According to r²SCAN, orthorhombic CoNi$_2$PdSi$_8$ (Pmm2, #25) has a calculated band gap of 0.0 eV. According to PW91, tetragonal CdZnO$_2$ (1 1 0) (P4/mmm, #123) (9.1 Å film) has a surface energy of 0.6 J/m². At the r²SCAN level, In4PAs3 (Pm) shows an electron effective mass of 0.03 electron masses. At the r²SCAN level, orthorhombic Ti$_2$IrNiSi$_2$ (1 0 0) (Pmn2$_1$, #31) (3.7 Å film) shows a mean distance to the nearest neighbour of 2.401 Å, a distance between the film's outermost nuclei of 2.650 Å and a shortest distance between two atoms of 2.300 Å. According to PBEsol, a nitrogen atom occupying a carbon lattice site (N$_{\mathrm{C}}$) in rhombohedral Hf$_2$CO (R$\bar{3}$m, #166) (14.3% N) has a density of states within about 0.4 eV of the Fermi level of 0.280 states/eV per atom. According to PBE0@PBE, a sheet of HfZrSe4 (C2/m) (1 layer) has a calculated band gap of 1.9 eV. According to PBEsol, LaYTaNbO8 (C2) has a formation energy of -3.3 eV per atom. According to r²SCAN, a neutral C vacancy (next to 2 Si) in SnSi4C2Ge3 (Cm) (30-atom cell) has a density of states within about 0.4 eV of the Fermi level of 0.143 states/eV per atom. At the PBEsol+D3(BJ) level, a bismuth atom occupying an antimony lattice site (Bi$_{\mathrm{Sb}}$) in monoclinic Ga$_4$Al$_2$As$_5$Sb (Pm, #6) (1 in 4) (remark: doubtful: it includes the strain energy of another functional's geometry) shows a substitution energy of 0.6 eV. At the PBE level, MoPt2-type VPt$_2$ (Immm, #71) shows a formation energy of -0.5 eV per atom. Measurements on it find a formation enthalpy of -111.6 kJ/mol (direct synthesis calorimetry at 1473 K). At the r²SCAN level, orthorhombic SnSi$_3$ (1 0 0) (Pmn2$_1$, #31) (6.0 Å film, hydrogen-capped) shows an ionization energy of 4.9 eV. According to PBEsol, tetragonal Ba$_2$ZrPbO$_6$ (P4/mmm, #123) has an electron effective mass of 0.20 electron masses.